Cr23C6-type Ni$_{21}$Sc$_{2}$B$_{6}$ by DFT-r2SCAN → formation energy -0.36 eV/atom
Pr2Pd2O7 (Fd-3m) by DFT-r2SCAN → formation energy -2.00 eV/atom
YB$_{3}$O$_{6}$ (yttrium metaborate) (C2) by DFT-r2SCAN → formation energy -2.93 eV/atom
Nb2C (Pnma) by r2SCAN+rVV10 → formation energy -0.60 eV/atom; vs observed: Nb2C (phase not stated): formation enthalpy = -45.4 kcal/mol (298 K)
Co2Si-type distrontium germanide by DFT-r2SCAN → formation energy -0.65 eV/atom
CuPN2 (I-42d) by B3LYP → formation energy -0.14 eV/atom
NbSmN$_{2}$ (Pnma) by DFT-r2SCAN → formation energy -1.54 eV/atom
Zr$_{2}$Sb$_{2}$H (C2/m) by r2SCAN+rVV10 → formation energy -0.80 eV/atom
Ba2SrMoO6 (P21/c) by DFT-r2SCAN → formation energy -2.87 eV/atom
Al$_{4}$Au$_{4}$Sr$_{3}$ (Immm) by DFT-r2SCAN → formation energy -0.68 eV/atom
Al$_{4}$HfC$_{4}$ (P-3m1) by DFT-r2SCAN → formation energy -0.41 eV/atom
Y5GaSe5 (C2/m) by r2SCANh → formation energy -1.95 eV/atom
Ta$_{2}$CF$_{2}$ (P-3m1) by DFT-r2SCAN → formation energy -1.73 eV/atom
Sc$_{17}$CaB$_{36}$ (R-3m) by DFT-r2SCAN → formation energy -0.85 eV/atom
SnGa$_{4}$Sb$_{2}$Te (I-4) by DFT-r2SCAN → formation energy -0.20 eV/atom
ordered CuGa$_{0.0625}$Al$_{0.9375}$SeS (C2) by r2SCANh → formation energy -0.90 eV/atom
Pd$_{3}$Ba$_{2}$ (Cmce) by DFT-r2SCAN → formation energy -0.63 eV/atom
Y$_{2}$TeSe$_{2}$ (Pnma) by r2SCAN+rVV10 → formation energy -1.98 eV/atom
IrSr$_{2}$O$_{5}$ (Pnma) by r2SCAN+rVV10 → formation energy -2.12 eV/atom
Sc$_{6}$Bi$_{17}$LaO$_{36}$ (P1) by r2SCANh → formation energy -1.95 eV/atom
cubic PTO (Pm-3m) by r2SCAN+rVV10 → formation energy -2.58 eV/atom; vs observed: PbTiO3 (P4mm): formation enthalpy = -1194 kJ/mol (298 K, Kubaschewski's thermochemical tables)
ZrCeSb (I4/mmm) by DFT-r2SCAN → formation energy -0.89 eV/atom
NbTl$_{3}$Te$_{4}$ (I-43m) by r2SCAN+rVV10 → formation energy -0.38 eV/atom
AuGeTe (Pmn2$_{1}$) by DFT-r2SCAN → formation energy -0.04 eV/atom